Computed values

rev-vdW-DF2 predicts that MoSeTe (space group P-6m2) (-3% biaxial strain in the (0001) plane) has a lattice constant a of 3.313 Å, a lattice constant c of 13.75 Å, a density of 7.687 g/cm³, a mean distance to the nearest neighbour of 2.621 Å, a shortest distance from Mo to its first shell of neighbours of 2.542 Å and a longest distance from Mo to its first shell of neighbours of 2.699 Å. As measured, KCaF3 (Pnma) has a band gap of 10.86 eV. WC predicts that KCaF3 (space group Pm-3m) has a computed smallest direct gap of 6.477 eV. MACE-MPA-0 (machine-learned potential) gives orthorhombic VW (space group Cmmm) a volume of 14.9 Å³ per atom. LDA gives orthorhombic CoFe2 (space group Cmmm) a density of 8.927 g/cm³, a mean distance to the nearest neighbour of 2.393 Å, a lattice constant a of 3.917 Å, a lattice constant b of 11.77 Å, a lattice constant c of 2.755 Å and a mean distance from the Fe site to its first shell of neighbours of 2.529 Å. rigid-ion Morse (force field) gives rhombohedral MnO3Zr (space group R3c) (-1% (0001) biaxial strain) an energy relative to the unstrained cell of 2.069 meV/atom and a mean in-plane stress, positive in tension of -2.696 GPa. Tersoff (force field) predicts that SiGe (space group Imm2) (+0.8% uniaxial strain along [100]) has an energy relative to the unstrained cell of 0.612 meV/atom and a uniaxial stress, positive in tension of 1.154 GPa. MACE-MPA-0 (machine-learned potential) predicts that trigonal Cu2GaInO4 (space group P-3m1) has a shear modulus (Hill average) of 43.81 GPa, a Young's modulus (Hill average) of 118.1 GPa, an elastic constant C11 of 176.9 GPa, an elastic constant C12 of 83.62 GPa, an elastic constant C13 of 87.24 GPa and an elastic constant C33 of 336.9 GPa. LDA predicts that a two-dimensional crystal of Te2Ti has a lowest optical phonon at the zone centre (negative if imaginary) of 96.55 cm⁻¹. rigid-ion Morse (force field) predicts that Mg3Zn5O8 (space group P3m1) (P3m1 order with 25% unlike pairs) has a volume of 11.8 Å³ per atom. In experiments on unstrained TeZn (F-43m), the band gap is 2.39 eV (2 K). HSE06@PBE predicts that hexagonal TeZn (space group P6_3mc) (-1% (0001) biaxial strain) has a computed band gap of 2.25 eV. r2SCAN gives monoclinic NiPtSi4Ti2 (space group Pm) (+1% (010) biaxial strain) a density of states within about 0.2 eV of the Fermi level of 0.562 states/eV per atom. When BaO3Ti (tetragonal, P4mm) at ambient pressure is measured, the smallest direct gap is 3.13 eV (single crystal, 298 K, from k^2 extrapolation, optical absorption edge). PW91 predicts that orthorhombic BaO3Ti (at a pressure of 4 GPa) has a computed smallest direct gap of 2.559 eV. HSE06@PBE gives monoclinic Ga2N3Y (space group Cm) (at a pressure of 2.5 GPa) a computed band gap of 2.42 eV. PBE gives hexagonal PtSn a density of states within about 0.2 eV of the Fermi level of 0.391 states/eV per atom and a mean Fermi velocity of 9.454 10⁵ m/s. r2SCAN+D3(BJ)-ATM predicts that a two-dimensional crystal of GaSe (uniaxial strain of +3% in the sheet plane, transverse to the shortest primitive vector, no Poisson relaxation) has an energy relative to the unstrained cell of 6.828 meV/atom and a uniaxial stress, positive in tension of 2.322 N/m. rev-vdW-DF2 predicts that cubic F6K2TlW (space group Fm-3m) has a volume of 20.5 Å³ per atom. WC predicts that trigonal CrN3NbTi (space group P3m1) has a density of states within about 0.4 eV of the Fermi level of 0.440 states/eV per atom, a spin polarisation near the Fermi level of -0.33 % and a largest spin moment on one atom of 2.107 μB. WC predicts that trigonal Be2N2Zn (space group P-3m1) has a mean electron mass of 0.33 electron masses. PET-OMAD-S (machine-learned potential) predicts that LiGaS2 (space group Pmmm) has a lowest optical phonon at the zone centre (negative if imaginary) of -103.8 cm⁻¹. PBE predicts that monoclinic Cu2Ni3Sn2 (space group Cm) (+2.4% (100) biaxial strain, out-of-plane dimension fixed) has a mean distance to the nearest neighbour of 2.455 Å, a shortest distance from Sn to its first shell of neighbours of 2.567 Å and a longest distance from Sn to its first shell of neighbours of 3.148 Å. SevenNet-0 (machine-learned potential) gives Ti3WGe8 (space group Amm2) (remark: doubtful: it relaxed to a cell whose proportions differ from the given one's by over 8%) a shear modulus (Hill average) of 22.35 GPa, a Young's modulus (Hill average) of 63.17 GPa, a Poisson's ratio (Hill average) of 0.413, a longitudinal speed of sound in a polycrystal of 4.425 km/s, a transverse speed of sound in a polycrystal of 1.702 km/s and an elastic Debye temperature of 226.7 K. PBE predicts that HfTa2Si3C6 (space group P3m1) (on the lattice of Ta2VSi3C6) has a computed band gap of 0.00 eV. rev-vdW-DF2 predicts that orthorhombic Ge3O6S (space group Cmcm) has a lattice constant a of 9.772 Å, a lattice constant b of 11.06 Å, a lattice constant c of 5.493 Å, a density of 3.871 g/cm³, a mean distance to the nearest neighbour of 1.767 Å and a shortest distance from Ge to its first shell of neighbours of 2.000 Å. PBE gives rhombohedral AlCu6F12Ga (space group R-3m) (remark: doubtful: it includes the strain energy of another functional's geometry) an energy of formation of -1.62 eV per atom.